First-principles data

## Sr2Ag (I4/mmm)
r2SCAN results
electrical resistivity at 300 K: 19.8 μΩ·cm

## LiFeI₄ (I4̄)
HSE06 results
speed of sound (shear waves, polycrystal): 0.849 km/s
Debye temperature from elastic constants: 79.83 K

## WZ aluminum arsenide, at 4 GPa
r2SCAN results
remark: without LO-TO splitting
top zone-centre optical mode: 387 1/cm
experiment: AlAs (zinc blende, F-43m) at ambient pressure: highest zone-centre phonon 363 cm⁻¹ (Raman)

## tungsten (P6/mmm)
PBEsol results
DOS near E_F (about ±0.2 eV): 1.283 states/eV per atom
avg. Fermi velocity v_F: 3.782 10⁵ m/s

## ZrTeS₄ (P2/m), +1.8% shear strain between [100] and [010]
HSE06+D3 results
calculated lowest direct bandgap: 1.612 eV
strain energy E_s: 0.113 meV atom⁻¹
τ: 0.089 GPa

## SrMgTl₂Cl₆ (R3̄)
r2SCAN results
formation energy per atom: -1.97 eV atom⁻¹

## ZrTiPd (P4/nmm)
HSE03 results
calculated band gap: 0.00 eV

## Y2NO (R-3m)
LDA results
DOS near E_F (about ±0.2 eV): 0.236 states/eV per atom
avg. Fermi velocity v_F: 8.325 10⁵ m/s

## ZrGaSi₂ (I4/mmm)
HSE06 results
remark: without LO-TO splitting
top zone-centre optical mode: 296 1/cm

## SrPbFeBiO6 (F-43m), on the lattice of SrPbFeNbO6
vdW-DF results
magnetization M: 0.43 μ_B/atom

## LaBi₄AgS₈ (R3m)
PET-OMat-S (machine-learned potential) results
formation energy per atom: -0.62 eV atom⁻¹

## CsRbLi₄Cl₆ (C2/m)
SevenNet-0+D3(BJ) (machine-learned potential) results
K_0: 28 GPa

## ZnSeF (C2), +1.6% biaxial strain in the (001) plane
HSE06 results
lattice parameter along the a axis: 8.629 Å
lattice parameter b: 6.663 Å
c lattice constant: 6.069 Å
ρ: 3.861 g/cm3
average nearest-neighbor distance ⟨d_NN⟩: 2.083 Å
shortest F–X distance (X in the first shell): 1.928 Å

## Sr7CaAs4 (C2/m)
HSE06 results
V/N: 32.7 Å³ per atom

## Sr₂Ca₄TeSe₂S₃ (C2)
PET-MAD-S 1.6 (machine-learned potential) results
G_VRH: 33.01 GPa
E_VRH: 81.11 GPa
largest normal-mode wavenumber at the simulation cell's Brillouin-zone center: 251.1 1/cm
E_mix (ref. Sr₂Ca₄TeSe₅ and Sr₂Ca₄TeS₅, both C2): 5.983 meV atom⁻¹
Poisson's ratio (Voigt–Reuss–Hill average): 0.229
speed of sound (longitudinal, polycrystalline): 5.066 km/s

## Hf4SnPbAs6 (I-42m), -0.8% biaxial strain in the (100) plane
PBEsol results
remark: doubtful
DOS near E_F (about ±0.4 eV): 0.387 states/eV per atom

## strontium hexafluorozirconate (Fm3̄m)
PBEsol results
remark: without LO-TO splitting
top zone-centre optical mode: 611 1/cm

## BaCaZn (P4/mmm)
PBEsol results
formation energy per atom: -0.11 eV atom⁻¹

## Ca₂La₂Ru (P4/mmm)
AM05 results
DOS near E_F (about ±0.4 eV): 0.984 states/eV per atom

## NbCuIn₂ (P4/mmm)
MACE-MPA-0 (machine-learned potential) results
remark: without LO-TO splitting
top zone-centre optical mode: 208 1/cm

## calcite CaCO3 (R-3c)
PBEsol results
elastic tensor component C33: 85.89 GPa
elastic tensor component C44: 34.71 GPa
Poisson's ratio (Voigt–Reuss–Hill average): 0.323
speed of sound (longitudinal, polycrystalline): 6.764 km/s
speed of sound (shear waves, polycrystal): 3.458 km/s
Debye temperature from elastic constants: 501.1 K
experiment: C33 80.1 GPa (calcite, single crystal, 298 K), C44 33.5 GPa (calcite), Poisson's ratio 0.31 (calcite, isotropic average), longitudinal speed of sound 6.647 km/s (calcite, 298 K, Hill average from measured single-crystal stiffnesses, ultrasonic pulse), transverse speed of sound 3.425 km/s (calcite, 298 K, Hill average of single-crystal stiffnesses, ultrasonic pulse), Debye temperature 487 K (from elastic constants)

## Zn4GeSe5 (I4)
PBEsol results
remark: doubtful
average high-frequency dielectric constant: 16.51
polarization-averaged long-wavelength refractive index: 4.063

## Ni₂AuZn (C2/m)
HISS results
calculated band gap: 0.00 eV

## Sr2K2NiO2S2 (I4/mmm)
MACE-MPA-0 (machine-learned potential) results
remark: without LO-TO splitting
top zone-centre optical mode: 390 1/cm

## Ag4Li2InGa (P4/mmm)
PET-OMat-S (machine-learned potential) results
remark: without LO-TO splitting
top zone-centre optical mode: 317 1/cm

## RbIn4 (I4/mmm)
r2SCAN results
electrical resistivity at 300 K: 22.7 μΩ·cm

## Na₂ScBO₄ (I4̄)
optPBE-vdW results
conduction-band effective mass: 0.54 m_e

## SrCaPt₂Mg (Imm2), on the lattice of SrCaPt2Ga
r2SCAN results
DOS near E_F (about ±0.2 eV): 0.395 states/eV per atom

## TaNbWAg₃ (Pm)
BLYP results
DOS near E_F (about ±0.2 eV): 0.824 states/eV per atom

## ZrTa2Rh9 (P-3m1)
r2SCAN results
lattice parameter along the a axis: 5.494 Å
c lattice constant: 6.729 Å
ρ: 13.02 g/cm3
average nearest-neighbor distance ⟨d_NN⟩: 2.720 Å

## HfAl₅ (Cmmm)
HSE06 results
remark: without LO-TO splitting
top zone-centre optical mode: 325 1/cm

## CuIn₂ (I4/mcm), on the lattice of AuIn2
optB86b-vdW results
DOS near E_F (about ±0.2 eV): 0.410 states/eV per atom